First-principles data

## monoclinic Zn2Si2As3Sb [C2], Bi replacing Sb (BiSb), substitution level 1/4
r²SCAN results
lattice parameter along the a axis: 12.51 Å
lattice parameter b: 5.725 Å
cell length c: 5.760 Å
⟨d⟩ from the doped site to its 4 NNs: 2.640 Å
per-atom volume change ΔV/V0: 0.619 %

## monoclinic Ag2CuAl [C2/m]
r²SCAN results
electronic DOS in a window of about ±0.4 eV centered on the Fermi energy: 0.296 states/eV per atom

## tetragonal Rh4CoAl5 [P4/mmm]
PBEsol+DMFT results
maximum PM-phase persistent d-shell moment: 0.284 Bohr magnetons
instantaneous d-shell moment (maximum over sites): 1.362 Bohr magnetons
quasiparticle mass enhancement: 1.352

## cubic perovskite SrFeO3, Ta replacing Sr (TaSr), substitution level 1/7
PBEsol+DMFT results
maximum PM-phase persistent d-shell moment: 4.285 Bohr magnetons
instantaneous d-shell moment (maximum over sites): 4.369 Bohr magnetons

## wolframite-type NiMoO4
B3LYP results
computed width of the largest electronic gap close to EF: 2.963 eV
computed highest occupied to lowest unoccupied eigenvalue gap: 2.963 eV
largest on-site spin moment: 1.678 Bohr magnetons
experimental value: band gap = 1.7 eV (polycrystal, 295 K, optical reflectance edge); NiMoO4 (C2/m): ordered moment = 1.62 μB (for Ni, 1.5 K, neutron powder diffraction)

## MgZn2S2Se [Imm2], (100) surface, 9.7 Å film
HSE06 results
specific surface energy: 0.44 J m-2

## tetragonal Mg3Au12In [P4/mmm], neutral Au on the Mg site (AuMg) (site 1 of 2), 32-atom host supercell
r²SCAN results
electronic DOS in a window of about ±0.4 eV centered on the Fermi energy: 0.294 states/eV per atom

## trigonal CdZn2Se3 [P3m1]
PBEsol results
computed width of the largest electronic gap close to EF: 0.715 eV
computed highest occupied to lowest unoccupied eigenvalue gap: 0.715 eV